First-principles data

Crystal, Symmetry, System, Theory, Remark, Result, expt.
MgCd2WO6, R3, on the lattice of MgZn2WO6, GGA-PBEsol, -, calculated band gap 2.6 eV, -
Mg2GeO4, Fddd, -, vdW-DF-cx, -, calculated band gap 3.3 eV, "Mg2GeO4 (spinel, Fd-3m): optical gap = 5.1 eV (film, spectroscopic ellipsometry)"
V2Cr3, I4/mmm, +0.5% biaxial strain in the (110) plane, r2SCAN+rVV10, -, volume 12 Å³/atom, -
ordered In₂.₅Ga₀.₅S₄, "I4̄, #82", -, r²SCAN, -, lowest optical phonon at the zone centre (negative if imaginary) 25.09 cm⁻¹, -
PdAuTi₆, "Pm3̄, #200", -, GGA-PBEsol, -, bulk modulus 151 GPa, -
NiVTi₂, "P4/mmm, #123", -, GGA-PBEsol, -, elastic constant C13 126.3 GPa; elastic constant C33 223.6 GPa; elastic constant C44 71.48 GPa; Drude plasma energy (mean over directions) 5.059 eV; Drude plasma energy (in the basal plane) 5.448 eV; Drude plasma energy (along c) 4.173 eV, -
CoAlCa₂O₅, "P1, #1", -, r²SCAN, not the ground state, formation energy -2.7 eV/atom, -
CuCo₂Nb, "Fm3̄m, #225", under biaxial strain of -1.5% in the (001) plane, SCAN, -, volume 12 Å³/atom, -
zinc blende mercury selenide, "F4̄3m, #216", uniaxially strained by -1% along [111], DFT-LDA, without LO-TO splitting, highest zone-center phonon 138 cm-1, "unstrained HgSe (F-43m): highest zone-centre phonon = 133 cm⁻¹ (90 K, Raman scattering)"
Nb₂Mg₂S₇, "C2/m, #12", -, HSE, without LO-TO splitting, highest zone-center phonon 453 cm-1, -
tetragonal scheelite bismuth vanadate, -, under biaxial strain of -1% in the (001) plane, GGA-PBEsol, -, lowest optical phonon at the zone centre (negative if imaginary) 74.60 cm⁻¹; mean electronic relative permittivity 7.192; long-wavelength refractive index (mean over directions) 2.682; birefringence (extraordinary less ordinary index) -0.229, "unstrained BiVO4 (phase not stated): refractive index = 2.45 (at 670 nm, mean index)"
BeAg2GeTe3Se, P1, +3% biaxial strain in the (001) plane, DD-RSH-CAM, -, calculated band gap 1.4 eV, -